DD-RSH-CAM predicts that SrNiSO6 [No. 149] has a computed E_g (direct) of 3.939 eV.
EAM (force field) gives PdNi6 [R-3m] a volume per atom of 12 Å3/atom.
TASK predicts that Sb2TeO6 [No. 68] has an electron effective mass m* of 0.63 mₑ.
GW (G0W0 from r2SCAN) predicts that As4Te5 [No. 11] has a computed E_g of 1.4 eV.
DFT (PBEsol) predicts that ScTi2InN [No. 123] has an E_form of -1.1 eV/atom.
HISS gives CO2-III [Cmce] (at 0.5 GPa) a computed E_g (direct) of 9.898 eV and a hole effective mass (harmonic mean over directions) of 2.659 mₑ.
TM predicts that Al4N2AsSb [No. 25] has a density of states N(E) averaged over approximately E_F ± 0.2 eV of 0.202 states/eV per atom.
rSCAN predicts that BaLuCuCoO5 [No. 99] has a net spin moment of 0.4 Bohr magnetons per atom.
r2SCAN meta-GGA predicts that Ni3Sn4 [No. 12] has a volume per atom of 18 Å3/atom. Experiment gives it a volume of 17.86 Å³/atom (diffraction).
rigid-ion Morse (force field) predicts that ZrSn2O6 [No. 162] has a Hill shear modulus of 121.7 GPa, a polycrystalline Young's modulus (Hill) of 308.8 GPa, a second-order elastic constant C11 of 392.9 GPa, a second-order elastic constant C12 of 148.8 GPa, a second-order elastic constant C13 of 165.9 GPa and a second-order elastic constant C33 of 280.4 GPa.
HSE06 hybrid DFT predicts that Mg2Y2O5 [No. 194] (on the lattice of Mg2Sc2O5) has a computed E_g (direct) of 4.883 eV.
PET-OMAD-S (machine-learned potential) predicts that TiZrN2 [No. 12] (+1.6% uniaxial strain along [010]) has an elastic strain energy of 2.508 meV per atom and a uniaxial stress (+ tensile, − compressive) of 4.689 GPa.
Stillinger-Weber (force field) gives Cd2Hg3S2Se3 [No. 8] (-2.4% biaxial strain in the (100) plane) an elastic strain energy of 9.876 meV per atom and an average of the two in-plane principal stresses (tension taken as positive) of -2.501 GPa.
DSH gives BeP2 [P21/c] (+0.5% biaxial strain in the (010) plane) a computed E_g (direct) of 1.890 eV.
r2SCAN+SOC predicts that Nb4Pt5Pd [P4/mmm] has a volume per atom of 16 Å3/atom.
WC predicts that MnPtNiAl [F-43m] (at 4 GPa) has a net spin moment of 1.0 Bohr magnetons per atom.